DFT results

Within MACE-MPA-0 (machine-learned potential), CdHgSSe in P3m1 ((0001)-plane biaxial strain: +2%, cell clamped out of plane) (remark: without LO-TO splitting) is found to have a highest Γ-point phonon frequency of 212 cm-1.
Within LDA, M-yttrium orthotantalate (remark: doubtful: it includes the strain energy of another functional's geometry) is found to have a total-energy difference E − E_P-4m2 of -186.6 meV per atom.
VHfTaC3 in P-3m1 (P-3m1 ordered phase, 33% dissimilar pairs) was studied in r²SCAN, where its calculated VBM–CBM gap equals 0.00 eV.
Within PET-OMat-S (machine-learned potential), stannous telluride in R3m is found to have a Voigt–Reuss–Hill shear modulus of 15.38 GPa, a Young's modulus E in the Hill approximation of 38.54 GPa, an elastic constant C11 of 57.81 GPa, an elastic constant C12 of 15.55 GPa, an elastic constant C13 of 19.58 GPa and an elastic constant C33 of 25.82 GPa. Experimentally, SnTe (Fm-3m) has a shear modulus of 20.8 GPa (isotropic average of measured elastic constants) and a Young's modulus of 51.2 GPa (ultrasonic pulse echo).
Ca2LuTaO6 in P4/mmm was studied in r2SCAN+D3(BJ), where its softest optical mode frequency at q = 0 (negative if unstable) equals -207.1 cm-1.
Within PBE, In2GaP3 in P3m1 is found to have a volume per atom of 24.6 Å³ per atom.
w-boron nitride (-2.4% [1-100] uniaxial strain) was studied in PBE, where its total (electronic + ionic) dielectric constant equals 6.8. Measurements on unstrained BN (phase not stated) find a static permittivity of 7.1.
V3Sb2 in R-3m (+2% biaxial strain in the (0001) plane) was studied in MACE-MPA-0 (machine-learned potential), where its volume per atom equals 18.2 Å³ per atom.
AgMgBO3 in P6_3/mmc was studied in r2SCAN+rVV10, where its volume per atom equals 10.4 Å³ per atom.
Within r2SCAN+SOC, rock salt stannous selenide in Fm-3m is found to have a volume per atom of 27.2 Å³ per atom. Measurements on SnSe (Fm-3m) find a volume of 27.27 Å³/atom (diffraction).
TaNb3O8 in P2/m was studied in SevenNet-0 (machine-learned potential), where its bulk modulus equals 198 GPa.
dimagnesium nickel tetrahydride in Cmmm was studied in PET-OMat-S (machine-learned potential), where its formation energy from the elements equals -0.17 eV/atom.
Nb2MoRu9 in P4/mmm was studied in PBE, where its formation energy from the elements equals -0.10 eV/atom.
K2HCl in P4/mbm was studied in PBE, where its crystallographic density D_x equals 1.838 g/cm³, its mean nearest-neighbour distance equals 2.898 angstrom, its a equals 7.465 angstrom, its c lattice constant equals 3.718 angstrom and its K-site bond length averaged over the 2 nearest neighbours equals 2.770 angstrom.
Within PBE, YZr2Ni3Al3 in Imm2 (biaxially strained by +2.4% in the (001) plane) (remark: doubtful) is found to have a strain energy of 11.53 meV per atom.
Within HSE06@PBE, SrAl2HfO6 in R32 is found to have a calculated VBM–CBM gap of 5.63 eV.
Within PBE, ordered Ge0.2Si0.8C in R3m (lattice parameters set to SnSi4C5 values) is found to have a mean nearest-neighbour distance of 1.950 angstrom and a Ge-site bond length averaged over the 4 nearest neighbours of 2.003 angstrom.
cubic gallium monoarsenide was studied in GW (G0W0 from PBE), where its calculated VBM–CBM gap equals 0.57 eV. Experimentally, it has a band gap of 1.42 eV (sphalerite, 298 K).
Within rigid-ion Morse (force field), Sr2ZrTiO6 in Amm2 (remark: doubtful) is found to have a softest optical mode frequency at q = 0 (negative if unstable) of -78.97 cm-1.
PbSi5N8 in R-3m was studied in GFN1-xTB (tight binding), where its bulk modulus equals 210 GPa.
Within PET-OMAD-S (machine-learned potential), Ru2IrAg in Pmm2 (biaxially strained by -1% in the (001) plane) is found to have a volume per atom of 14.1 Å³ per atom.
SnSi2Ge3 in P3m1 (at 1 GPa) was studied in PET-MAD-S 1.6 (machine-learned potential), where its volume per atom equals 23.4 Å³ per atom.
NaLiB2H8 in Amm2 was studied in PBE (remark: doubtful: it includes the strain energy of another functional's geometry), where its formation energy from the elements equals -0.32 eV/atom.
Within PBE+D3(BJ), CuSnO2 in P4mm (-1% [100] uniaxial strain) is found to have a volume per atom of 15.0 Å³ per atom.